DFT results

When InBSb2 in P3m1, no. 156 (at 6 GPa) is calculated with GGA-PBE, the volume per atom is 22.8 A^3/atom.
We ran PBE+U on MgEuGa in Pnma, no. 62 and found that its volume per atom is 26.6 A^3/atom.
We ran GGA-PBE on HfSiO4 in P21/m, no. 11 and found that its volume per atom is 11.0 A^3/atom. In the lab, HfSiO4 (I41/amd) shows a volume of 10.73 Å³/atom (diffraction).
When Ga3AlN2As2 in Cmm2 is calculated with GGA-PBEsol, the volume per atom is 16.2 A^3/atom.
We ran PET-MAD-S 1.6 (machine-learned potential) on CdZn3S2Te2 in Cmm2, no. 35 (under biaxial strain of +2% in the (010) plane) and found that its volume per atom is 26.0 A^3/atom.
We ran PET-OMAD-S+D3(BJ) (machine-learned potential) on In2PAs in Pmm2, no. 25 and found that its volume per atom is 26.0 A^3/atom.
When Ga6P5As in P3m1, no. 156 is calculated with GFN1-xTB (tight binding), the volume per atom is 22.7 A^3/atom.
We ran Stillinger-Weber (force field) on zincblende HgS and found that its volume per atom is 25.1 A^3/atom. When HgS (F-43m) is measured, the volume is 25.05 Å³/atom (diffraction).